Computed values

At the GW (G0W0@PBE) level, cubic lithium barium fluoride LiBaF₃ (space group Pm3̄m) (uniaxial strain ∥ [001]: +3%, transverse dimensions constant) shows a calculated smallest direct gap of 9.684 eV. Experiment gives unstrained LiBaF3 (Pm-3m) a band gap of 9.8 eV. At the GW (G0W0@PBE) level, InB3N4 (space group P-43m) (+1.5% biaxial strain in the (001) plane, other dimensions held) shows a calculated smallest direct gap of 4.354 eV. At the TASK level, half-Heusler YPdBi (space group F-43m) shows a calculated smallest direct gap of 0.485 eV. Measurements on it find a band gap of 0.1 eV (4.6 K, scanning tunnelling spectroscopy). According to vdW-DF-cx, zinc-blende CdSe (space group F4̄3m) (biaxial ε∥ = -0.8%, (001) plane) has a calculated smallest direct gap of 0.456 eV. Experiment gives unstrained CdSe (zincblende, F-43m) a band gap of 1.7 eV (300 K). At the HSE06@PBE level, cubic K₃Bi shows a calculated smallest direct gap of 0.735 eV. At the HSE06@PBE level, antifluorite Na₂Se (biaxial ε∥ = +2%, (110) plane) shows a calculated smallest direct gap of 2.785 eV. At the revPBE level, the lithium fluoride LiF (+1% (111) biaxial strain, out-of-plane dimension fixed) shows a calculated smallest direct gap of 9.205 eV. As measured, unstrained LiF (Fm-3m) has a band gap of 13.6 eV (direct, at zone centre). According to HSE06@PBE, rhombohedral Ca₂AsBr (space group R3̄m) (constrained to the Ca₂AsI lattice) has a calculated smallest direct gap of 2.136 eV. According to GW (G0W0@PBE), Al2BAs3 (space group P3m1) (+3.6% shear strain between [1-100] and [0001]) has a calculated smallest direct gap of 1.019 eV. At the HSE06 level, In2Al2P3As (space group P3m1) shows a calculated smallest direct gap of 2.194 eV. At the GW (G0W0@PBE) level, zinc-blende AlP (space group F4̄3m) (biaxial ε∥ = -1.5%, (001) plane) shows a calculated smallest direct gap of 4.271 eV. In the lab, unstrained AlP (cubic, F-43m) shows a smallest direct gap of 3.6 eV (4.2 K, at Γ point). At the HSE03 level, trigonal beryllium zinc selenide BeZnSe₂ (space group P3m1) shows a calculated smallest direct gap of 3.260 eV. According to PBEsol, cubic potassium selenide K₂Se (space group Fm3̄m) (constrained to the K₂S lattice) has a calculated smallest direct gap of 2.644 eV. At the GW (G0W0@PBE) level, rock-salt BaSe (uniaxial strain ∥ [111]: -3%, transverse dimensions constant) shows a calculated smallest direct gap of 3.149 eV. Experimentally, unstrained BaSe (NaCl structure, Fm-3m) has a smallest direct gap of 3.66 eV (2 K, at X). At the PBE level, perovskite KZnF₃ shows a calculated smallest direct gap of 5.154 eV. According to PBE0@PBE, rhombohedral CdCN₂ (space group R3̄m) has a calculated smallest direct gap of 4.375 eV. At the PBE level, diamond cubic Si (space group Fd-3m) (at 6 GPa) shows a calculated smallest direct gap of 2.580 eV. In the lab, Si (Fd-3m) at ambient pressure shows a smallest direct gap of 3.34 eV (at zone centre). At the PBEsol level, half-Heusler ScPtSb (space group F4̄3m) shows a calculated smallest direct gap of 0.888 eV. According to GLLB-SC, tetragonal SnGeO₄ (space group I4̄m2) (biaxial ε∥ = -1.5%, (100) plane) has a calculated smallest direct gap of 4.109 eV. At the HSE06@PBE level, B3 ZnO (at 8 GPa) shows a calculated smallest direct gap of 2.573 eV. As measured, ZnO (zinc blende, F-43m) at ambient pressure has a band gap of 3.27 eV. At the PBE0@PBE level, PbCN2 (space group R-3m) (on the lattice of CaCN2) shows a calculated smallest direct gap of 3.125 eV. According to optB88-vdW, tetragonal PbTiO₃ (space group P4mm) (biaxial ε∥ = +1.6%, (001) plane) has a calculated smallest direct gap of 1.909 eV. According to PBE+D3(BJ), zinc-blende BP (space group F-43m) (+2.4% uniaxial strain along [001]) has a calculated smallest direct gap of 3.306 eV. Experiment gives BP (F-43m) a smallest direct gap of 4.25 eV (film, photo- and electroreflectance). At the GW (G0W0@PBE) level, rhombohedral TiSiC₂ (space group R3m) (biaxial ε∥ = +0.75%, (0001) plane) shows a calculated smallest direct gap of 1.960 eV. At the HSE03 level, CuAu-I ordered InGaAs2 (space group P-4m2) shows a calculated smallest direct gap of 0.541 eV. Experiment gives Ga0.5In0.5As (alloy, F-43m) a band gap of 0.72 eV (polycrystal, 300 K, direct, n = 5e16 to 2.5e18 cm-3, photoconductivity). At the HSE06@PBE level, the aluminum nitride AlN (biaxial ε∥ = +2%, (0001) plane) shows a calculated smallest direct gap of 5.108 eV. In the lab, unstrained AlN (wurtzite, P63mc) shows a band gap of 6.0 eV (300 K). According to mBJ, tetragonal scandium indium nitride ScInN₂ (space group P4̄m2) (+2% (001) biaxial strain, out-of-plane dimension fixed) has a calculated smallest direct gap of 2.799 eV. At the HSE06@PBE level, tetragonal magnesium cadmium telluride MgCd₂Te₃ (space group I4̄m2) shows a calculated smallest direct gap of 1.970 eV. According to GW (G0W0@PBE), the calcium oxide CaO has a calculated smallest direct gap of 6.391 eV. In the lab, CaO (Fm-3m) shows a smallest direct gap of 6.88 eV (NaCl type, single crystal, 2 K, direct gap at X point). At the HSE06 level, orthorhombic FeSe₂ (biaxial ε∥ = +2.4%, (100) plane) shows a calculated smallest direct gap of 2.166 eV. At the HSE06@PBE level, zinc-blende ZnS (space group F4̄3m) (uniaxial strain ∥ [110]: +2%, transverse dimensions constant) shows a calculated smallest direct gap of 3.263 eV. Measurements on unstrained ZnS (cubic, F-43m) find a band gap of 3.68 eV (298 K). At the HSE06@PBE level, GaAlN2 (space group P3m1) shows a calculated smallest direct gap of 4.197 eV.